According to r2SCAN, zinc-blende GaSb (space group F-43m) has a VRH shear modulus G of 31.86 GPa, a polycrystalline Young's modulus (Hill) of 79.48 GPa, a C11 of 83.68 GPa, a C12 of 36.75 GPa and a C44 of 39.11 GPa. Experiment gives it a shear modulus of 35.4 GPa (zincblende, isotropic polycrystal average), a Young's modulus of 76 GPa (sphalerite), a C11 of 88.39 GPa (298 K, ultrasonic wave velocities), a C12 of 40.37 GPa and a C44 of 43.2 GPa (cubic). According to PBE, BaO₃Ta (space group Pm-3m) has a VRH shear modulus G of 96.52 GPa, a polycrystalline Young's modulus (Hill) of 245.2 GPa, a C11 of 336.4 GPa, a C12 of 98.19 GPa, a C44 of 83.84 GPa and a νH of 0.270. According to MACE-MPA-0 (machine-learned potential), Cl₂KTl (space group P-3m1) has a VRH shear modulus G of 7.57 GPa, a polycrystalline Young's modulus (Hill) of 19.64 GPa, a C11 of 22.49 GPa, a C12 of 11.40 GPa, a C13 of 11.16 GPa and a C33 of 36.09 GPa. According to PET-OMAD-S+D3(BJ) (machine-learned potential), Al₄N₅Y (space group I4/m) has a VRH shear modulus G of 154.8 GPa, a polycrystalline Young's modulus (Hill) of 379.3 GPa, a C11 of 483.7 GPa, a C12 of 139.9 GPa, a C13 of 121.6 GPa and a C33 of 357.4 GPa. According to LDA, InN (space group F-43m) has a VRH shear modulus G of 54.91 GPa, a polycrystalline Young's modulus (Hill) of 146.5 GPa, a C11 of 185.6 GPa, a C12 of 127.8 GPa and a C44 of 84.27 GPa. According to PET-OMat-S (machine-learned potential), Ge₂O₈SiW (space group C2) has a VRH shear modulus G of 17.02 GPa, a polycrystalline Young's modulus (Hill) of 33.14 GPa, a νH of -0.026, an isotropic aggregate VP of 2.926 km/s, a polycrystalline transverse sound velocity of 2.096 km/s and a Debye temperature derived from elastic moduli of 260.9 K. According to PBEsol, Mg2SnTe3 (space group Immm) has a VRH shear modulus G of 27.02 GPa, a polycrystalline Young's modulus (Hill) of 68.40 GPa, a νH of 0.266, an isotropic aggregate VP of 3.930 km/s, a polycrystalline transverse sound velocity of 2.220 km/s and a Debye temperature derived from elastic moduli of 242.8 K. At the MACE-MPA-0+D3(BJ) (machine-learned potential) level, Janus SSeSn (space group P3m1) shows a VRH shear modulus G of 19.48 GPa, a polycrystalline Young's modulus (Hill) of 48.65 GPa, a C11 of 109.6 GPa, a C12 of 37.77 GPa, a C13 of 8.33 GPa and a C33 of 30.36 GPa. At the r2SCAN level, NSc (space group Fm-3m) shows a VRH shear modulus G of 168.9 GPa, a polycrystalline Young's modulus (Hill) of 401.3 GPa, a C11 of 422.1 GPa, a C12 of 110.6 GPa and a C44 of 178.2 GPa. At the EAM (force field) level, CoCu₅Ni₄ (space group P-6m2) shows a VRH shear modulus G of 64.66 GPa, a polycrystalline Young's modulus (Hill) of 166.2 GPa, a C11 of 244.6 GPa, a C12 of 106.8 GPa, a C13 of 54.66 GPa and a C33 of 245.4 GPa. According to revPBE+D3(BJ), wurtzite AlP has a VRH shear modulus G of 44.62 GPa, a polycrystalline Young's modulus (Hill) of 115.2 GPa, a C11 of 157.8 GPa, a C12 of 66.17 GPa and a C13 of 48.84 GPa. At the rev-vdW-DF2 level, Se₂W (space group P6₃/mmc) (with the lattice vectors of WS₂) shows a VRH shear modulus G of 75.73 GPa, a polycrystalline Young's modulus (Hill) of 186.5 GPa, a C11 of 284.9 GPa, a C12 of 65.24 GPa and a C13 of 51.20 GPa. In experiments on Se2W (P63/mmc), the Young's modulus is 258.6 GPa (monolayer). According to PET-OMat-S (machine-learned potential), MgTe (space group F-43m) has a VRH shear modulus G of 8.60 GPa, a polycrystalline Young's modulus (Hill) of 23.55 GPa, a C11 of 36.14 GPa, a C12 of 26.89 GPa, a C44 of 13.01 GPa and a νH of 0.369. According to PET-OMat-S+D3(BJ) (machine-learned potential), Bi2OS2 (space group P4/nmm) has a VRH shear modulus G of 27.58 GPa, a polycrystalline Young's modulus (Hill) of 72.78 GPa, a C11 of 135.9 GPa, a C12 of 81.91 GPa, a C13 of 38.80 GPa and a C33 of 70.92 GPa. At the MACE-MPA-0 (machine-learned potential) level, CoCuNb₆ (space group Pm-3) shows a VRH shear modulus G of 67.85 GPa, a polycrystalline Young's modulus (Hill) of 180.3 GPa, a C11 of 320.2 GPa, a C12 of 103.2 GPa, a C44 of 49.07 GPa and a νH of 0.329. At the SevenNet-0 (machine-learned potential) level, Au₃Cu₅Sn₈ (space group P-3m1) shows a VRH shear modulus G of 15.28 GPa, a polycrystalline Young's modulus (Hill) of 42.95 GPa, a C11 of 93.76 GPa, a C12 of 74.59 GPa, a C13 of 60.83 GPa and a C33 of 103.7 GPa.